Computed values

| crystal | symmetry | method | lattice thermal conductivity at 300 K from the Slack model [W m-1 K-1] | experiment |
|---|---|---|---|---|
| SrBa<sub>2</sub>KPOTe | Imm2 | Slack's formula on r2SCAN+rVV10's elastic constants | 2.6 | - |
| CuLuO<sub>2</sub> | P6<sub>3</sub>/mmc | Slack's formula on r2SCAN's elastic constants | 2.1 | - |
| MgCo2O4 | Fd-3m | Slack's formula on r2SCAN's elastic constants | 7.0 | - |
| MgO | - | Slack's formula on r2SCAN's elastic constants | 172.7 | thermal conductivity 37.7 W/(m K) (298 K) |
| CaGa2AlON3 | P63mc | Slack's formula on r2SCAN's elastic constants | 17.7 | - |
| BeMgTe<sub>2</sub> | I-42d | Slack's formula on r2SCAN+rVV10's elastic constants | 2.9 | - |
| CdNi4O16Pd2Pt2Zn3 | C2 | Slack's formula on r2SCAN+U's elastic constants | 1.7 | - |
| Re<sub>2</sub>CrMgLi<sub>2</sub>B<sub>6</sub>P<sub>12</sub> | Cm | Slack's formula on r2SCAN's elastic constants | 14.0 | - |
| PtMnCdCuO<sub>6</sub> | Pmma | Slack's formula on r2SCAN+rVV10's elastic constants | 2.9 | - |
| hawleyite (CdS) | - | Slack's formula on r2SCAN's elastic constants | 2.4 | CdS (P63mc): thermal conductivity 0.2 W/(cm K) (300 K) |
| AlBe<sub>3</sub>CuO<sub>5</sub> | R3m | Slack's formula on r2SCAN's elastic constants | 29.9 | - |
| α-VO<sub>5</sub>S | P4/n | Slack's formula on r2SCAN+U's elastic constants | 10.3 | - |
| Sc25Pt4Au21Sn21Sb4 | R3m | Slack's formula on r2SCAN+rVV10's elastic constants | 1.6 | - |
| Lu2Si2O7 | C2/m | Slack's formula on r2SCAN's elastic constants | 7.2 | thermal conductivity 4.4 W/(m K) (295 K) |
| Pd<sub>3</sub>CuO<sub>4</sub> | Pmna | Slack's formula on r2SCAN+U's elastic constants | 1.0 | - |
| NbV<sub>3</sub>O<sub>20</sub>P<sub>4</sub> | I4 | Slack's formula on r2SCAN+U's elastic constants | 6.5 | - |